DFT-HSE06 run on Ba3Hf2O7 (I4/mmm) finished: calculated band gap = 5.21 eV
DFT-r2SCAN run on Mo2GeCAs (R3m) finished: calculated band gap = 0.00 eV
r2SCAN+rVV10 run on Ba4PtSe3 (Pm-3m) finished: calculated band gap = 2.45 eV
DFT-r2SCAN run on RhPdGa (Pnma) finished: calculated band gap = 0.00 eV
HSEsol run on BiCu12Cd5InGe5Te24 (C2) finished: calculated band gap = 0.00 eV
r2SCANh run on Ca4TiN4 (P-1) finished: calculated band gap = 2.53 eV
DFT-HSE06 run on high-temperature La2WO6 finished: calculated band gap = 4.41 eV
DFT-HSE06 run on RbYU2O8 (R-3m) finished: calculated band gap = 3.57 eV
HSEsol run on Mg8InTe6Se3 (P1) finished: calculated band gap = 0.91 eV
HSE06+D3 run on TlGaO2(OH)2 (Pmn21) finished: calculated band gap = 2.45 eV
DFT-HSE06 run on spinel ZnGa2O4 (Fd-3m) finished: calculated band gap = 4.39 eV
DFT-HSE06 run on Ba3Ga3Ge2TaO14 (P321) finished: calculated band gap = 5.27 eV
r2SCAN+rVV10 run on Ca3SiO (I41/a) finished: calculated band gap = 0.10 eV; vs observed: Ca3SiO (Pnma): band gap 0.87 eV (powder, diffuse reflectance)
DFT-HSE06 run on AgCuMgSiTe4 (Pc) finished: calculated band gap = 1.78 eV
DFT-HSE06 run on NbGaSb (P4/nmm) finished: calculated band gap = 0.00 eV
r2SCAN+rVV10 run on CsCuAl2Te4 (Ima2) finished: calculated band gap = 2.13 eV
DFT-r2SCAN run on B-Ta2O5 (C2/c) finished: calculated band gap = 3.67 eV; vs observed: Ta2O5 (phase not stated): band gap 4.0 eV (approximate)
DFT-HSE06 run on SrMnSi (P4/nmm) finished: calculated band gap = 0.16 eV
DFT-HSE06 run on TlScS2 (P63/mmc) finished: calculated band gap = 1.44 eV; vs observed: band gap 1.51 eV (optical)
DFT-r2SCAN run on TlBiMoO5 (P-1) finished: calculated band gap = 3.14 eV
DFT-HSE06 run on K2NbSbO6 (Fm-3m) finished: calculated band gap = 4.05 eV
DFT-HSE06 run on Be13C5N2 (Amm2) finished: calculated band gap = 1.60 eV
DFT-HSE06 run on LaBiAl2O6 (Imm2) finished: calculated band gap = 4.78 eV
DFT-HSE06 run on (H3O)Cd(HCl)Cl2F (C2/m) finished: calculated band gap = 3.95 eV
r2SCAN+U run on LiMgNiO3 (Cm) finished: calculated band gap = 0.00 eV
r2SCAN+rVV10 run on CsRb3MgBr6 (R-3c) finished: calculated band gap = 4.55 eV
evGW0 run on GeSe2 (Fdd2) finished: calculated band gap = 3.13 eV; vs observed: GeSe2 (amorphous, glass): optical gap 2.24 eV (approximate)
DFT-HSE06 run on NaBa3NbO6 (R-3c) finished: calculated band gap = 4.64 eV
HSEsol run on K7Ba8InNb8S32 (P1) finished: calculated band gap = 2.93 eV
DFT-HSE06 run on Ba2(PO4)I (I4/mcm) finished: calculated band gap = 4.56 eV
DFT-HSE06 run on LiAlO2 (Fd-3m) finished: calculated band gap = 8.30 eV
DFT-r2SCAN run on CuMn2O4 (I41/amd) finished: calculated band gap = 0.00 eV